We ran BLYP on tetragonal HfO₆Sr₂Zr [P4/mmm] (at 5 GPa) and found that its computed bandgap energy is 3.52 eV.
When tetragonal HfS₄Ti [P4̄m2] (at 4 GPa) is calculated with DFT-PBE, the computed bandgap energy is 0.27 eV.
We ran DFT (r2SCAN) on half-Heusler BiLuNi and found that its computed bandgap energy is 0.19 eV.
We ran DFT-PBEsol on GeSi5N8 [Pm] (+1% biaxial strain in the (010) plane) and found that its computed bandgap energy is 3.92 eV.
When cubic BGaK₂O₄ [F4̄3m] is calculated with MS2, the computed bandgap energy is 3.97 eV.
We ran DFT-PBE on monoclinic InN₄Sc₃ [C2/m] (C2/m order with 46% unlike pairs) and found that its computed bandgap energy is 1.20 eV.
We ran GW (G0W0@PBE) on tetragonal Si₃Sn [P4̄m2] and found that its computed bandgap energy is 0.62 eV.
When orthorhombic CaO₄Zn₃ [Amm2] is calculated with PW91, the computed bandgap energy is 1.23 eV.
We ran DFT-PBE on stishovite (O₂Si) (at 5 GPa) and found that its computed bandgap energy is 5.31 eV. Measurements on O2Si (P42/mnm) at ambient pressure find an optical gap of 8.75 eV (single crystal, 290 K, optical absorption threshold).
When orthorhombic Hg₂Mg₂SSeTe₂ [Pmm2] is calculated with DFT (LDA), the computed bandgap energy is 0.41 eV.
When delafossite CuInO₂ (-0.8% biaxial strain in the (11-20) plane) is calculated with PBEsol+D3, the computed bandgap energy is 0.34 eV.
We ran HSE06@PBE on orthorhombic Br₂OSr₂ [Cmmm] and found that its computed bandgap energy is 4.71 eV.
We ran hybrid DFT (HSE06) on Ga2AlAs3 [P3m1] and found that its computed bandgap energy is 1.68 eV.
We ran HSE06@PBE on monoclinic MoS₄W [Pm] and found that its computed bandgap energy is 1.34 eV. In the lab, MoS4W (alloy, P63/mmc) shows a band gap of 1.4 eV (photoluminescence at ambient conditions).
We ran HSE06@PBE on a sheet of WS2 (+0.8% biaxial strain in its plane) and found that its computed bandgap energy is 2.14 eV.
We ran DFT (r2SCAN) on a two-dimensional (2D) nanosheet of S₂Se₂TiZr and found that its computed bandgap energy is 0.20 eV.
When a sheet of V2O5 (+0.75% biaxial strain in its plane) is calculated with DFT-PBE, the computed bandgap energy is 1.53 eV.
We ran HSE06@PBE on orthorhombic C₁₄GeSi [Imm2] (+1.5% biaxial strain in the (100) plane, other dimensions held) and found that its computed bandgap energy is 2.26 eV.
When rhombohedral CdO₃Sn [R32] (+3% biaxial strain in the (11-20) plane) is calculated with PBE0@PBE, the computed bandgap energy is 2.38 eV. When unstrained CdO3Sn (perovskite) is measured, the band gap is 3.0 eV.
When rhombohedral C₂ErV [R3̄m] is calculated with PBE+U, the computed bandgap energy is 0.00 eV.
When CdZnTe2 [P3m1] (+1.6% uniaxial strain along [1-100], other dimensions held) is calculated with DFT-PBE, the computed bandgap energy is 0.74 eV.
When pyrite-type CuS₂ is calculated with DFT (r2SCAN), the computed bandgap energy is 0.00 eV. Experimentally, it has a band gap of 0 eV (pyrite, a metal, no gap).
We ran DFT-PBE on monoclinic O₉Pb₃Ti₂Zr [Pm] and found that its computed bandgap energy is 2.17 eV.
When InGa4P5 [Imm2] is calculated with DFT (LDA), the computed bandgap energy is 1.32 eV.
When a sheet of Sb2SeTe2 is calculated with DFT (r2SCAN), the computed bandgap energy is 0.84 eV.
We ran DFT-PBE on monoclinic HfO₄Ti [Pc] (on the lattice of HfZrO4) and found that its computed bandgap energy is 2.72 eV. Measurements on HfO4Ti (orthorhombic, Pbcn) find an optical gap of 3.42 eV (film, annealed, indirect allowed transition, XPS Hf:Ti 0.38:0.62, optical absorption).
We ran PBEsol0 on trigonal GaInSb₂ [P3m1] (at 0.5 GPa) and found that its computed bandgap energy is 0.00 eV. Experimentally, Ga0.5In0.5Sb (alloy, F-43m) at ambient pressure has a band gap of 0.34 eV.
We ran r²SCAN+D3(BJ) on AlCl3 [C2/m] (-1% uniaxial strain along [010]) and found that its computed bandgap energy is 5.77 eV.
When TaWN2 [P3m1] (on the lattice of MoWN2) is calculated with DFT (LDA), the computed bandgap energy is 0.00 eV.
We ran optB88-vdW on monoclinic MoS₃Se₃W₂ [Cm] (+1.6% biaxial strain in the (001) plane, other dimensions held) and found that its computed bandgap energy is 0.99 eV.
When a two-dimensional (2D) nanosheet of HfSe₂Te₂Zr (+0.8% biaxial strain in its plane) is calculated with hybrid DFT (HSE06), the computed bandgap energy is 0.29 eV.
When Ge2As2Te5 [P3m1] is calculated with DFT (LDA), the computed bandgap energy is 0.00 eV.